DFT results

Compound & Space group & System & Theory & Remark & Result & experiment \\
\hline
Ba2Mg2AsPH2 & P31m & - & DFT-r2SCAN & - & mean electron effective mass 0.41 electron masses & - \\
double perovskite Sr2IrCuO6 & - & - & DFT-HSE06 & not the ground state & density of states within about 0.4 eV of the Fermi level 0.009 states/eV per atom; largest spin moment on one atom 1.446 μB & - \\
Ta3Nb3Pt2 & R32 & - & vdW-DF-C09 & doubtful: it includes the strain energy of another functional's geometry & formation energy -0.4 eV per atom & - \\
Ga2PAs & P1 & neutral As vacancy (site 1 of 4), 32-atom cell, from the pure elements & r²SCAN+D4 & - & formation energy 3.9 eV & - \\
Na5GaGe2 & P21/m, #11 & (001) surface, slab thickness = 8.1 Å & HISS & - & calculated smallest direct gap 0.722 eV & - \\
Co2Pt2Ni3 & R-3m, #166 & (11-20) surface, slab thickness = 6.5 Å & DFT-r2SCAN & - & density of states within about 0.2 eV of the Fermi level 0.930 states/eV per atom; spin polarisation near the Fermi level -67.77 %; largest spin moment on one atom 2.165 μB & - \\
Ru2Co5 & R-3m, #166 & - & PET-OMat-S (machine-learned potential) & - & shear modulus (Hill average) 108.1 GPa; Young's modulus (Hill average) 276.9 GPa; elastic constant C11 399.6 GPa; elastic constant C12 149.9 GPa; elastic constant C13 100.5 GPa; elastic constant C33 392.2 GPa & - \\
AgAuPdSn & F-43m & - & r²SCAN+rVV10 & - & volume 17 Å³ per atom & - \\
VZrCN & R-3m, #166 & Mn(V) defect, site fraction 1/8 & AM05 & - & density of states within about 0.4 eV of the Fermi level 0.430 states/eV per atom; spin polarisation near the Fermi level -1.81 %; net spin moment of the cell 0.426 μB; largest spin moment on one atom 0.344 μB & - \\
IrInO4 & P2/c & (001) surface, 7.9 Å film & DFT-r2SCAN & - & density of states within about 0.2 eV of the Fermi level 0.600 states/eV per atom & - \\
AgInSeTe & R3m & I substituting for Te, 1 in 7 & DFT-r2SCAN & - & density of states within about 0.4 eV of the Fermi level 0.207 states/eV per atom & - \\
Zr2TiSi2 & P4/mbm & (100) surface, 10.2 Å film & DFT-PBEsol & - & work function 3.5 eV & - \\
Cu3PSe4 & Pmn21 & Hg substituting for Cu (site 1 of 2), 16.7% Hg & DFT-HSE06 & - & calculated widest gap near the Fermi level 0.354 eV; calculated gap between filled and empty levels 0.000 eV & undoped Cu3PSe4 (Pmn21): band gap 1.4 eV (powder, 295 K, diffuse reflectance) \\
ScInAl & P-6m2, #187 & (11-20) surface, slab thickness = 11.6 Å & N12 & - & work function 3.9 eV & - \\
CrPt2Pd & P4/mmm & Mn substituting for Cr, 1 in 8 & DFT-PBEsol & - & substitution energy -0.3 eV & - \\
Mo6PtAl & P-4m2, #115 & Mo(Pt)^0 defect, pure-element reservoirs, 32-atom supercell & OFR2 & doubtful: it includes the strain energy of another functional's geometry & formation energy 0.8 eV & - \\